Simulation summary

Within rev-vdW-DF2, WTa2S2Te4 in P3m1 is found to have a mean atomic volume of 24 Å³/atom.

Pd5AuSb3 in P6_3/mcm (at 2.5 GPa) was studied in PET-OMat-S (machine-learned potential), where its mean atomic volume equals 18 Å³/atom.

Within PBEsol, ZnAc2O4 in I4/mmm (+0.5% biaxial strain in the (001) plane) is found to have a mean atomic volume of 15 Å³/atom.

Sr2Fe3O5 in Cmmm was studied in PBEsol, where its mean atomic volume equals 13 Å³/atom.

SnPb4Se5 in R-3m (-1.2% uniaxial strain along [1-100]) was studied in GFN1-xTB (tight binding), where its mean atomic volume equals 25 Å³/atom.

Ga3Se2S in P3m1 (-0.75% biaxial strain in the (0001) plane) was studied in PBEsol+D3(BJ), where its mean atomic volume equals 22 Å³/atom.

Within r²SCAN, La2Ru2CPb2 in C2/m (at 1 GPa) is found to have a mean atomic volume of 23 Å³/atom.

Within r2SCAN+SOC, PtCu5 in P4/mmm is found to have a mean atomic volume of 12 Å³/atom.

Within r²SCAN, BaAl4O7 in C2/c (+1.2% uniaxial strain along [001]) is found to have a mean atomic volume of 14 Å³/atom.

As measured, C16H11ClO (P1) has a volume of 10.22 Å³/atom (100 K, diffraction). C16H11ClO in P1 was studied in r2SCAN+D3(BJ), where its mean atomic volume equals 10 Å³/atom.

Ag2Pd2SbAs in P4mm was studied in PBEsol, where its mean atomic volume equals 18 Å³/atom.

Within r²SCAN, In2BSbAs2 in Imm2 (+1% uniaxial strain along [100]) is found to have a mean atomic volume of 25 Å³/atom.

Within PBEsol, Fe2CoNiGe8 in Immm is found to have a mean atomic volume of 16 Å³/atom.

Sc2Sb2Se3Te3 in Pm (at 2 GPa) was studied in rev-vdW-DF2, where its mean atomic volume equals 27 Å³/atom.

Measurements on TlSbTe2 (R-3m) find a volume of 32.93 Å³/atom (diffraction). Within HSE06, TlSbTe2 in R3m is found to have a mean atomic volume of 34 Å³/atom.

Within r²SCAN, CaAu4Bi2 in R-3m is found to have a mean atomic volume of 24 Å³/atom.

Sr3AsClBr2 in P4/mmm (+0.5% biaxial strain in the (001) plane) was studied in LAK, where its mean atomic volume equals 35 Å³/atom.

Within OFR2, K2AgRhCl6 in Fm-3m is found to have a mean atomic volume of 24 Å³/atom.

When C18H12N4 (P-1) is measured, the volume is 11.19 Å³/atom (295 K, diffraction). Within PET-OMat-S+D3(BJ) (machine-learned potential), C18H12N4 in P-1 is found to have a mean atomic volume of 11 Å³/atom.

Within r²SCAN, Nb8Au in I4/mmm is found to have a mean atomic volume of 18 Å³/atom.

Within MACE-MPA-0 (machine-learned potential), AuIn in Pnma is found to have a mean atomic volume of 22 Å³/atom.

CrPd2Ag in P4/mmm was studied in rVV10, where its mean atomic volume equals 16 Å³/atom.

Within PET-MAD-S 1.6 (machine-learned potential), Ca2Sn2SeS3 in I4/mmm is found to have a mean atomic volume of 25 Å³/atom.

Pb7S3Se3Te in R3m was studied in SevenNet-0 (machine-learned potential), where its mean atomic volume equals 29 Å³/atom.